When a two-dimensional crystal of alpha-ZrNBr (3 layers) is calculated with HSE06@PBE, the calculated E_g (direct) is 3.126 eV. When the (11-20) surface of LaCu2 (P6/mmm) (6.4 Å film) is calculated with PBEsol, the work function φ is 3.40 eV. When P_Se in a sheet of HfSe2 (under -0.8% of biaxial strain in its plane, 7.14% P) is calculated with PBE (remark: doubtful), the total magnetic moment per cell is 0.000 μB and the largest on-site spin moment is 0.000 μB. We ran HSE06 on P substituting for S in MoSSe (P-6m2) (25% P) (remark: doubtful) and found that its total magnetic moment per cell is 0.120 μB and its largest on-site spin moment is 0.104 μB. When the (0 0 1) surface of maslovite (PtBiTe) (10.1 Å film) is calculated with optB88-vdW, the work function φ is 4.32 eV. We ran PBE on a neutral O interstitial in HfZrS3Se (P3m1) (24-atom cell, from the pure elements) (remark: doubtful: it includes the strain energy of another functional's geometry) and found that its E_f is -1.00 eV. When monoclinic TiTaSi4 (C2/m) is calculated with PET-MAD-S 1.6 (machine-learned potential), the volume is 14.3 Å³ per atom. When the (11-20) surface of layered hexagonal AlN (P63/mmc) (9.9 Å film) is calculated with PBEsol, the electron affinity χ is 2.67 eV. In experiments on AlN (phase not stated), the electron affinity is 1.9 eV (clean surface, approximate). We ran PBEsol on the (0 1 0) surface of monoclinic Hf2CuAl3 (Cm) (4.3 Å film) and found that its work function φ is 4.48 eV. We ran LDA on the (1 0 0) surface of β-Ga2O3 (C2/m) (17.9 Å film) and found that its electron affinity χ is 5.22 eV. In the lab, it shows an electron affinity of 4 eV (single crystal, (100) face, photoemission spectroscopy). When the (311) surface of NiSi2 (Fm-3m) (8.1 Å film) is calculated with PBEsol, the work function φ is 5.04 eV. In the lab, NiSi2 (Fm-3m) shows a work function of 5.03 eV. When tetragonal LaCu2Ge2 (I4/mmm) is calculated with SevenNet-l3i5 (machine-learned potential), the volume is 18.4 Å³ per atom. When orthorhombic Si2CGe (Pmn2_1) is calculated with r2SCAN+rVV10, the density of states N(E) averaged over approximately E_F ± 0.4 eV is 0.085 states/eV per atom. When monoclinic PbNCSCl (P2_1/m) is calculated with PET-OMat-S (machine-learned potential) (remark: doubtful: it includes the strain energy of another functional's geometry), the formation energy from the elements is -0.38 eV per atom. When Ga_Zn (site 1 of 2) in trigonal MgZn2O3 (P3m1) (1 in 8) is calculated with PBE+U+D3, the calculated largest spacing between adjacent energy levels near the Fermi level is 1.307 eV and the calculated energy separation between the highest filled and lowest empty states is 0.000 eV. In the lab, MgZn2O3 (alloy, P63mc) shows a band gap of 3.99 eV (film, optical transmission). We ran r2SCAN on the (1 1 0) surface of L10 PdAu (10.0 Å film) (remark: doubtful) and found that its density of states N(E) averaged over approximately E_F ± 0.2 eV is 0.759 states/eV per atom.